Computed values

Crystal, Symmetry, lab value, Method, Longitudinal elastic wave velocity [km s⁻¹], Transverse sound velocity vt [km s⁻¹], Debye characteristic temperature [K]
rhombohedral Sb2Te3, R-3m, "longitudinal speed of sound 2.95 km/s (polycrystal, 300 K, resonant ultrasound), transverse speed of sound 1.75 km/s (polycrystal, 300 K, resonant ultrasound), Debye temperature 160 K (approximate value)", revPBE+D3, 3.52, 2.08, 207